LaRh2B2C (I4/mmm): theory against experiment

Lattice constant a
- calculated, DFT-PBEsol: 3.851 Å
- calculated, DFT-r2SCAN: 3.884 Å
- calculated, DFT-PBE: 3.896 Å
- expt.: 3.896 Å (polycrystal, powder X-ray diffraction)

Lattice constant c
- calculated, DFT-PBE: 10.34 Å
- calculated, DFT-r2SCAN: 10.31 Å
- calculated, DFT-PBEsol: 10.27 Å
- expt.: 10.247 Å (polycrystal, powder X-ray diffraction)